FeLaGe in P-1
functional: r2SCAN
total magnetic moment per atom: 0.00 μB per atom

In₂Ag₂GeS₆ in Cc
functional: r2SCAN
modulus of rigidity: 17 GPa
elastic modulus: 45 GPa

AlFe₂Sm in Pmma
functional: r2SCAN
modulus of rigidity: 50 GPa
elastic modulus: 126 GPa

monoclinic Ni₄B₃, Li interstitial
functional: r2SCAN
binding energy for single-Li insertion: -1.18 eV
single-Li insertion potential: -1.18 V
relaxation volume Ω_rel of an interstitial lithium atom: 11.6 Å3
change in total magnetic moment of the cell on adding one Li atom: 0.00 μ_B

Mg2CdZnS4 in I-42m
functional: r2SCAN
total magnetic moment per atom: 0.00 μB per atom

As₂Te₂Se in R-3m
functional: r²SCAN+D4
energy cost of exfoliation per unit area (ΔE_exf): 17.5 meV/Å^2
E_exf (no vdW term): 5.78 meV/Å^2

Ga₂Mn in P4/mmm
functional: PBEsol
largest local moment: 2.14 μ_B
μ_0M_s: 0.00 T
unsigned degree of spin polarisation at EF: 0.00 %
energy gain of the FM state over the most stable alternative spin configuration: -21 meV per magnetic atom

AlTi₂ in I4/mcm, (321) facet
functional: r2SCAN
surface energy σ: 1.82 J m⁻²

Sc₄Sb₃Se in Cmmm, (201) facet
functional: r²SCAN+rVV10
vacuum work function: 3.87 eV

In₂CaS₄ in Imma
functional: r2SCAN
total magnetic moment per atom: 0.00 μB per atom

Fe₁₁Mn₁₃O₃₂ in P-1
functional: r²SCAN+U
density ρ: 4.90 g cm⁻³
signed distance to the hull of all other phases (positive above): 12 meV atom⁻¹

Mo₁₂VIn₁₁O₄₈ in Cmmm
functional: r²SCAN+U
remark: the magnetic order is undecided
largest local moment: 1.51 μ_B
μ_0M_s: 0.19 T
energy gain of the FM state over the most stable alternative spin configuration: 0.0 meV per magnetic atom

BaCu2Se2 in Pnma
functional: r2SCAN
formation energy per atom: -1.05 eV/atom

ZrMg₄N₄ in P-1
functional: HSE06
calculated direct band gap: 2.56 eV
calculated band gap including spin-orbit coupling: 2.43 eV
density ρ: 3.54 g cm⁻³
signed distance to the hull of all other phases (positive above): 117 meV atom⁻¹

Fe2CoAl in F-43m
functional: r2SCAN
formation energy per atom: -0.22 eV/atom

Pt₃Fe₃V₂ in Pmmm
functional: r2SCAN
particle elongation (Gibbs–Wulff construction): 1.006
Wulff shape flatness: 1.03
weighted surface energy of the Wulff shape: 2.14 J m⁻²
E_f of a 5 nm nanoparticle: -0.187 eV/atom
Wadell sphericity of the Wulff polyhedron: 0.93

ordered Mg₀.₅Hg₀.₅Te in R3m
functional: r2SCAN
B0: 39 GPa

Pb₂K₂Te₃ in I2₁3
functional: r²SCAN+rVV10
density ρ: 5.87 g cm⁻³
signed distance to the hull of all other phases (positive above): 16 meV atom⁻¹
cohesive energy Ec: 3.01 eV/atom

LaBN₂ in P-1
functional: DD-r²SCANH with spin-orbit coupling
calculated band gap Eg: 3.57 eV

kagome Sn₂Fe₃ in R-3m, vacancy: Fe
functional: two-component LDA
probability of finding the positron within 2 Å of the vacant iron site: 62 %

YNaO₂ in R-3m
functional: r2SCAN
volume: 13.8 Å^3/atom
experimental value: YNaO2 (C2/c): volume 13.62 Å³/atom (diffraction)

HfMoSb4 in Cm
functional: r2SCAN
total magnetic moment per atom: 0.00 μB per atom

CaZn2Sb2 in P-3m1
functional: HSE06
calculated band gap Eg: 0.49 eV
experimental value: band gap 0.26 eV (polycrystal, thermal gap from the Seebeck maximum)

Cu₂SrO₄ in I4₁/a
functional: PBEsol
density ρ: 5.57 g cm⁻³
signed distance to the hull of all other phases (positive above): -91 meV atom⁻¹

Ho₄Ba₃O₉ in R32
functional: G₀W₀@r²SCAN
remark: 4f levels left out
calculated G0W0 band gap: 5.23 eV

WTe2 in Pmn21
functional: r²SCAN+rVV10
total magnetic moment per atom: 0.00 μB per atom

Ba4Nb2O9 in P-62m
functional: r2SCAN
EST (electron): 0.52 eV
electron polaron level below the CBM: 1.60 eV
electron self-trapping energy at a metal or metalloid site: 0.52 eV

cubic BAs in F-43m
functional: r2SCAN
density ρ: 5.20 g cm⁻³
signed distance to the hull of all other phases (positive above): 19 meV atom⁻¹
cohesive energy Ec: 4.63 eV/atom
experimental value: density 5.22 g/cm³

HfZr2Mn9 in P3m1
functional: r2SCAN
volume: 15.9 Å^3/atom

La₂O₂Te in I4/mmm
functional: HSE06
calculated direct band gap: 3.08 eV

Pd₄RbS₂ in P4₂/mnm
functional: r2SCAN
density ρ: 7.42 g cm⁻³
signed distance to the hull of all other phases (positive above): 126 meV atom⁻¹
cohesive energy Ec: 3.72 eV/atom
electronic DOS g(EF): 0.59 per eV per atom

Nb₄CrCu₈Y₃Sr₈O₃₂ in P1
functional: r²SCAN+U
modulus of rigidity: 64 GPa
elastic modulus: 166 GPa